Computed values

According to MS2, a sheet of Al4TeSeSO has a calculated band gap of 0.60 eV.
According to GGA-PBEsol, a slab model of the (112̄0) surface of ThCd₂ (ca. 8 Å thick, outermost thorium exchanged for zirconium) has a calculated band gap of 0.00 eV.
According to GGA-PBE, ordered Ga₀.₅Al₀.₅As₀.₅Sb₀.₅ (R3m, No. 160) has a calculated band gap of 0.00 eV.
At the r²SCANh level, ordered In₀.₅GaAl₀.₅O₃ (R3, No. 146) shows a calculated band gap of 3.90 eV.
At the HSE06@PBE level, the (110) surface of antifluorite Na2S (Fm-3m) (9.3 Å film) shows a calculated band gap of 3.19 eV.
According to HSE06@PBE, a (001)-oriented lithium aluminum oxide surface (P4₁2₁2, No. 92) (thickness t = 6.3 Å) has a calculated band gap of 5.52 eV.
Experimentally, InN (P63mc) has a band gap of 0.7 eV (300 K, direct). According to HSEsol, indium(III) nitride has a calculated band gap of 0.63 eV.
In the lab, PtO2 (P-3m1) shows a band gap of 1.3 eV (film, optical). At the HSE06@PBE level, a sheet of alpha-PtO2 (P-3m1) (4 layers) shows a calculated band gap of 2.91 eV.